{"compound": "Sc3Ni2Ga", "space_group": "P4/mmm", "system": "Mn substituting for Ni, 1 in 8", "method": "HISS", "density of states within about 0.4 eV of the Fermi level [states/eV per atom]": 0.404}
{"compound": "titanium niobium carbide (TiNb₂C₂)", "space_group": "C2/c, #15", "method": "vdW-DF-cx", "density of states within about 0.2 eV of the Fermi level [states/eV per atom]": 0.604}
{"compound": "Mo-Ni compound MoNi₅", "space_group": "Cmmm, #65", "method": "EAM (force field)", "lowest optical phonon at the zone centre (negative if imaginary) [cm⁻¹]": 164.7}
{"compound": "Ti-Nb-Zn compound Ti₂NbZn₃", "space_group": "P4/mmm, #123", "system": "(110) facet, 4.0-Å-thick slab", "method": "r²SCAN", "work function [eV]": 3.91}
{"compound": "Fe-Ru-Co-Al compound Fe₂Ru₃CoAl₆", "space_group": "Amm2, #38", "method": "PET-OMat-S (machine-learned potential)", "transverse speed of sound in a polycrystal [km/s]": 3.402, "elastic Debye temperature [K]": 484.1}
{"compound": "magnesium vanadium indium sulfide (Mg₂VIn₃S₈)", "space_group": "R3̄m, #166", "system": "neutral interstitial magnesium, 28-atom simulation cell, with respect to the elemental phases", "method": "r²SCAN", "defect formation energy [eV]": -1.71}
{"compound": "ordered Sn₀.₅Si₃.₅C", "space_group": "Cm, #8", "system": "neutral vacant silicon site (site 6 of 7), calculated in a cell of 30 atoms", "method": "r²SCAN", "mean outward shift of the defect site's first shell of neighbours [Å]": -0.228, "largest shift of a host atom [Å]": 0.528}
{"compound": "hafnium zirconium sulfide (HfZr₂S₆)", "system": "hafnium-site antimony in a sheet, 1-in-4 replacement", "method": "HSE", "calculated widest gap near the Fermi level [eV]": 0.965, "net spin moment of the cell [μB]": 1, "largest spin moment on one atom [μB]": 0.187}
{"compound": "Ba-Sr-Zn-Al compound BaSrZnAl", "space_group": "R3m, #160", "method": "r²SCAN", "lattice constant a [Å]": 4.516, "lattice constant c [Å]": 26.19, "density [g/cm³]": 3.418, "mean distance to the nearest neighbour [Å]": 3.028, "shortest distance between two atoms [Å]": 2.608}
{"compound": "Al₅AgNiRhCo₂", "space_group": "Amm2, #38", "method": "MACE-MPA-0 (machine-learned potential)", "elastic Debye temperature [K]": 423.8}
{"compound": "CaTiN2", "space_group": "Pmmn", "method": "HSE", "lattice constant a [Å]": 3.659, "lattice constant b [Å]": 3.867, "lattice constant c [Å]": 7.525, "density [g/cm³]": 3.617, "mean distance to the nearest neighbour [Å]": 2.007, "shortest distance between two atoms [Å]": 1.823, "experiment": "a = 3.613 Å (293 K, diffraction, on the paper's own axes)"}
{"compound": "Al₂CuSe₃I", "space_group": "Cm, #8", "method": "r2SCAN+D3(BJ)-ATM", "energy of formation [eV/atom]": -0.84}
{"compound": "Zr-Pt-Pd-Zn compound Zr₃Pt₂PdZn₃", "space_group": "P6̄2m, #189", "system": "(101̄0) facet, 12.4-Å-thick slab", "method": "HSE", "work function [eV]": 4.08}
{"compound": "Y5P4S", "space_group": "I4/m", "method": "SevenNet-0 (machine-learned potential)", "volume [Å³/atom]": 22.6}
{"compound": "LaNaC₂O₆", "space_group": "Pmc2₁, #26", "system": "carbon-site boron (site 1 of 2), 1-in-8 replacement", "method": "DD-r2SCANH", "remark": "doubtful: the run may have ended in a false, metastable or unconverged electronic or spin state", "calculated widest gap near the Fermi level [eV]": 7.313, "calculated gap between filled and empty levels [eV]": 0.000}
{"compound": "La-Pt-Zn compound La₆PtZn₅", "space_group": "Cmmm, #65", "system": "(010) facet, 7.8-Å-thick slab", "method": "vdW-DF3-opt1", "work function [eV]": 3.35}
{"compound": "lithium iron oxide (LiFeO₃)", "space_group": "R3̄, #148", "system": "neutral vacant lithium site, calculated in a cell of 40 atoms", "method": "LAK", "net spin moment of the cell [μB]": 1, "largest spin moment on one atom [μB]": 2.602}
{"compound": "Ir-Co compound Ir₃Co₄", "space_group": "R3m, #160", "method": "GGA-PBEsol", "density of states within about 0.2 eV of the Fermi level [states/eV per atom]": 1.209, "spin polarisation near the Fermi level [%]": -25.55, "largest spin moment on one atom [μB]": 1.771}
{"compound": "zircon-type HfSiO₄", "system": "silicon-site vanadium, 1-in-8 replacement", "method": "r²SCAN", "lattice constant a [Å]": 6.603, "lattice constant c [Å]": 6.010, "mean distance from the doped site to its 4 nearest neighbours [Å]": 1.756, "change in volume per atom [%]": 1.288}
{"compound": "In₄AlGaP₃Sb₃", "space_group": "Pmm2, #25", "method": "r²SCAN", "density [g/cm³]": 5.004, "mean distance to the nearest neighbour [Å]": 2.540, "lattice constant a [Å]": 4.289, "lattice constant b [Å]": 12.99, "lattice constant c [Å]": 6.043, "mean distance from Al to its 4 nearest neighbours [Å]": 2.443}
{"compound": "YPd7Si2", "space_group": "I4/mmm", "system": "(100) surface, 4.0 Å film", "method": "HSE12", "work function [eV]": 4.19}
{"compound": "Pb3SnSSe3", "space_group": "P1", "system": "neutral Se-on-Sn antisite, 32-atom cell", "method": "HSE", "mean outward shift of the defect site's first shell of neighbours [Å]": 0.062, "largest shift of a host atom [Å]": 0.571}
{"compound": "Ti-W-Ag-Al compound TiW₂AgAl₅", "space_group": "Fmm2, #42", "system": "(010) facet, 13.5-Å-thick slab", "method": "r2SCAN+rVV10", "remark": "doubtful: it includes the strain energy of another functional's geometry", "surface energy [J/m2]": 2.02}
{"compound": "francium lithium sulfide (FrLi₃S₂)", "space_group": "P3̄m1, #164", "method": "HSE06+BSE", "binding energy of the lowest direct exciton [eV]": 0.939, "onset of strong absorption (10 per μm) [eV]": 2.795, "reflectance at 589 nm [%]": 12.30, "refractive index at 589 nm": 2.080}